- MoPt3 (space group Pmmn), -0.8% biaxial strain in the (100) plane: MEAM (force field) atomic volume 14.8 A^3/atom
- Nb-Mo compound NbMo₄ (space group R3̄m), lattice fixed to that of VMo₄: DFT (r2SCAN) density of states N(E) averaged over approximately E_F ± 0.2 eV 0.464 states/eV per atom
- Y-Ti-In compound Y₂TiIn₂ (space group Immm): HSEsol calculated band gap 0.00 eV
- nickel silicide (NiSi) (space group Pmmn), [010], [100] shear strain component = +3%: DFT (r2SCAN) (remark: without LO-TO splitting) ω_max(Γ) 423 cm^-1 [measured: NiSi (Pnma): highest zone-centre phonon = 398 cm⁻¹ (film, Raman scattering at room temperature)]
- strontium thallium tantalum oxide (Sr₂TlTaO₆) (space group Fm3̄m): AM05 (remark: without LO-TO splitting) ω_max(Γ) 842 cm^-1
- strontium titanium nitride (SrTiN₂) (space group R3̄m): hybrid DFT (HSE06) (remark: doubtful) calculated band gap 0.64 eV [measured: SrTiN2 (P4/nmm): band gap = 1.63 eV (polycrystal, optical absorption edge)]
- Sr2Ca4TeSe5 (space group C2): DFT (r2SCAN) calculated band gap 2.38 eV
- CoNiCd2 (space group P4/mmm): PBEsol+DMFT maximum dynamically screened moment of a d shell in the paramagnetic state 0.599 μ_B, maximum short-time (τ = 0) d-shell moment 1.454 μ_B, ratio of the quasiparticle effective mass to the band mass 2.085
- HfZrN2O (space group I4mm): BEEF-vdW (remark: doubtful) m_h* (harmonic average over directions) 0.616 m_0
- γ′-TiNi₃: DFT (r2SCAN) atomic volume 11.4 A^3/atom [measured: TiNi3 (P63/mmc): volume = 11.67 Å³/atom (diffraction)]
- Mo (space group Im3̄m), +1% [110] uniaxial strain: hybrid DFT (HSE06) density of states N(E) averaged over approximately E_F ± 0.2 eV 0.444 states/eV per atom, average Fermi velocity 9.672 10⁵ m/s
- Rh₂Ni₄In₂BC (space group I4/mmm): optB88-vdW density of states N(E) averaged over approximately E_F ± 0.2 eV 0.701 states/eV per atom